Computed values

compound & symmetry & system & theory & remark & result & lab value \\
\hline
HgIn2Te4 & C2 & - & LDA & - & atomic volume 33.8 Å3/atom & HgIn2Te4 (I-4): volume = 33.81 Å³/atom (diffraction) \\
gamma-Ge$_3$N$_4$ & Fd$\bar{3}$m & - & SevenNet-l3i5+D3(BJ) (machine-learned potential) & - & atomic volume 10.1 Å3/atom & - \\
HfSSe & - & 2D sheet, biaxially strained in plane by -1% & HSE06@PBE & - & EA 4.65 eV & - \\
Hg$_4$TeSe$_3$ & P$\bar{4}$3m & biaxially strained by +3% in the (001) plane & PET-OMat-S (machine-learned potential) & - & strain energy per atom 6.450 meV atom⁻¹; average in-plane stress (tensile positive) 0.976 GPa & - \\
Sr$_4$VRe$_2$O$_{12}$ & R$\bar{3}$ & - & PBE+U & - & net magnetic moment μ 0.07 μB per atom & - \\
VPtTe$_4$ & P2/m & (001) in-plane biaxial strain of +2%, no out-of-plane cell relaxation & PBE+D3(BJ) & - & computed band gap E$_g$ 0.00 eV & - \\
Hf$_2$Zr$_2$CN$_3$ & P$\bar{6}$m2 & - & PBEsol & - & DOS within ~0.2 eV of E$_F$ 0.258 states/eV per atom & - \\
CoPtNi$_2$Si$_4$ & Pm & - & PBEsol & doubtful: it includes the strain energy of another functional's geometry & formation enthalpy -0.62 eV per atom & - \\
SnSb & P4/mmm & - & PBE+D3(BJ) & - & atomic volume 28.2 Å3/atom & SnSb (Fm-3m): volume = 28.79 Å³/atom (diffraction) \\
LiRh & P$\bar{6}$m2 & - & LDA & - & frequency of the lowest Γ-point optical mode (negative values denote imaginary frequencies) 198.7 1/cm & - \\
PtCuNi & F-43m & - & PET-OMat-S (machine-learned potential) & - & G$_{VRH}$ 3.74 GPa; isotropic Young's modulus in the Voigt–Reuss–Hill (VRH) scheme 11.13 GPa; C$_{11}$ 156.3 GPa; C$_{12}$ 145.4 GPa; C$_{44}$ 2.90 GPa; Voigt-Reuss-Hill Poisson ratio ν$_{VRH}$ 0.488 & - \\
Bi$_2$FeAlO$_6$ & C2/m & at p = 4 GPa & PBEsol & - & lattice parameter a 5.409 angstrom; b-axis lattice constant 5.275 angstrom; unit-cell parameter c 7.546 angstrom; theoretical density 9.205 g cm⁻³; average nearest-neighbor distance ⟨d$_{NN}$⟩ 1.959 angstrom; shortest bond length from Al to its first coordination sphere 1.866 angstrom & - \\
ScBiAl$_2$O$_6$ & R3 & under uniaxial strain of +1.6% in the [0001] direction, other dimensions fixed & mBJ & - & conduction-band effective mass 0.80 mₑ & - \\
ZrTa2TiSi4 & Pmm2 & - & r2SCAN & doubtful: the k-mesh, or the interpolation on it, may be too coarse & DOS within ~0.2 eV of E$_F$ 0.409 states/eV per atom & - \\
BaMgOS & R3m & - & MACE-MPA-0 (machine-learned potential) & - & atomic volume 20.3 Å3/atom & - \\
t-Te & - & +0.8% strain applied along the [1$\bar{1}$00] axis & SevenNet-l3i5 (machine-learned potential) & - & atomic volume 35.4 Å3/atom & unstrained Te (P3121): volume = 33.99 Å³/atom (diffraction) \\